We ran rSCAN on tetragonal InMgZr (P4/nmm, tetragonal) and found that its volume is 23 Å³ per atom.

We ran DFT-PBEsol on rhombohedral AlGaIn5N7 (R3m, rhombohedral) and found that its theoretical band gap is 0.6 eV.

When monoclinic Cd2K2PbTe4 (C2/m, monoclinic) (+2% strain along [100], no Poisson relaxation) is calculated with DFT-PBEsol, the theoretical smallest direct gap is 1.210 eV.

We ran r²SCAN+D3(BJ) on 1T-NbS2 (P-3m1) (at 0.5 GPa) and found that its change in volume is -1.215 %.

We ran DFT-r2SCAN on Co3Al2Se6 (R3) and found that its net moment is 0.8 μB per atom.

We ran optB86b-vdW on Mn4CoPtNi4 (P4/m) (remark: not the ground state) and found that its density of states within about 0.2 eV of the Fermi level is 1.031 states/eV per atom, its spin polarisation near the Fermi level is 31.31 % and its largest spin moment on one atom is 2.965 μB.

When monoclinic As5Ga6P (C2, monoclinic) (uniaxial strain ∥ [100]: +1%) is calculated with DFT-HSE06, the longest distance from As to its first shell of neighbours is 2.469 Å and the mean transverse strain is -0.251 %.

When tetragonal CaSr5 (P4/mmm, tetragonal) is calculated with WC, the density of states within about 0.2 eV of the Fermi level is 1.206 states/eV per atom and the shear modulus (Hill average) is 7.94 GPa.

When cubic Br6TiY (Fm-3m, cubic) is calculated with SevenNet-l3i5 (machine-learned potential), the longitudinal speed of sound in a polycrystal is 3.980 km/s, the transverse speed of sound in a polycrystal is 2.169 km/s and the elastic Debye temperature is 212.1 K.

When pyrite-type O2Pb (Pa-3, cubic) ((001) in-plane biaxial strain of +1%) is calculated with DFT-r2SCAN, the volume is 13 Å³ per atom. In the lab, unstrained O2Pb (P42/mnm) shows a volume of 13.88 Å³/atom (diffraction).

When monoclinic Co2Fe5Ni5 (C2/m, monoclinic) (under +3.38% shear between [010] and [001]) is calculated with HSEsol, the density of states within about 0.4 eV of the Fermi level is 0.308 states/eV per atom, the spin polarisation near the Fermi level is -34.37 % and the largest spin moment on one atom is 3.312 μB.

When orthorhombic Ca2Ga2O5 (Ima2, orthorhombic) (uniaxial strain ∥ [010]: +2.4%) is calculated with DFT-HSE06, the theoretical band gap is 3.8 eV.

We ran DFT-HSE06 on monoclinic As2MgO8Sn (C2/m, monoclinic) and found that its volume is 12 Å³ per atom.

When trigonal NaO8ScW2 (P-3m1, trigonal) is calculated with DFT (LDA), the mean electron mass is 1.07 electron masses.

When rhombohedral MoNb (R-3m, rhombohedral) is calculated with PBEsol+SOC (remark: doubtful: it includes the strain energy of another functional's geometry), the energy of formation is 0.3 eV per atom.

We ran DFT-HSE06 on β-GeS2 (P21/c) and found that its theoretical smallest direct gap is 3.534 eV.

When Ba2PbBr3I3 (P-62m) is calculated with DFT-HSE06, the theoretical band gap is 3.8 eV.

When orthorhombic Au8In2PbSb4Sn (Cmmm, orthorhombic) is calculated with DFT-HSE06, the volume is 23 Å³ per atom.

We ran DFT-r2SCAN on rhombohedral Na3SSe3V (R3m, rhombohedral) and found that its energy of formation is -1.1 eV per atom.

We ran RPA@r²SCAN on cubic perovskite BaO3Si and found that its energy of formation is -2.8 eV per atom. Measurements on BaO3Si (P212121) find a formation enthalpy of -388.7 kcal/mol (298 K).

We ran DFT (LDA) on monoclinic MoSe4Sn (Cm, monoclinic) (at a pressure of 2 GPa) and found that its volume is 21 Å³ per atom.

We ran PBEsol+DMFT on rhombohedral CrCsTe2 (R3m, rhombohedral) ((0001) in-plane biaxial strain of +0.5%) and found that its largest lasting moment of a d shell in the paramagnet is 3.403 μB and its largest instantaneous moment of a d shell is 3.598 μB.

When orthorhombic Al2CuNi (Imm2, orthorhombic) ((001) in-plane biaxial strain of +3%) is calculated with DFT-r2SCAN, the density of states within about 0.2 eV of the Fermi level is 0.384 states/eV per atom, the mean Fermi velocity is 6.598 10⁵ m/s and the mean in-plane stress, positive in tension is 7.139 GPa.

We ran DFT (LDA) on monoclinic MoPt2S8Sn (P2/m, monoclinic) (in the SnPt2MoSe8 lattice) and found that its theoretical band gap is 0.0 eV.

We ran MACE-MPA-0 (machine-learned potential) on tetragonal Ag5BaMgP2 (P4/mmm, tetragonal) and found that its energy of formation is -0.3 eV per atom.

When MgMnRhPt (F-43m) is calculated with DFT-HSE06, the lowest optical phonon at the zone centre (negative if imaginary) is 148.3 cm⁻¹.

When monoclinic BS2SeY4 (P2/m, monoclinic) is calculated with HISS, the density of states within about 0.4 eV of the Fermi level is 0.220 states/eV per atom.

When C8H16N2O8S2 (P-1) (-1.5% uniaxial strain along [001]) is calculated with r²SCAN+D3(BJ), the energy relative to the unstrained cell is 0.060 meV/atom and the uniaxial stress, positive in tension is -0.282 GPa.

When Sc3GaAl4N8 (Cm) (+2% biaxial strain in the (010) plane) is calculated with GW (G₀W₀@r²SCAN), the theoretical band gap is 4.2 eV.

We ran DFT-r2SCAN on cubic In3MnSr (Pm-3m, cubic) (uniaxial strain ∥ [001]: +1%) and found that its density is 5.859 g/cm³, its mean distance to the nearest neighbour is 2.794 Å, its shortest distance from Sr to its first shell of neighbours is 3.642 Å, its longest distance from Sr to its first shell of neighbours is 3.661 Å and its mean transverse strain is -0.011 %.

When tetragonal SSe3Sn5Te (I4mm, tetragonal) (uniaxial strain ∥ [001]: -1%) is calculated with DFT-r2SCAN, the volume is 28 Å³ per atom.

We ran DFT-HSE06 on rhombohedral IrLiO6Si2 (R3, rhombohedral) and found that its theoretical smallest direct gap is 4.710 eV, its hole mass (harmonic mean over directions) is 2.776 m_e, its shear modulus (Hill average) is 104.3 GPa, its Young's modulus (Hill average) is 272.0 GPa, its elastic constant C11 is 443.7 GPa and its elastic constant C12 is 151.4 GPa.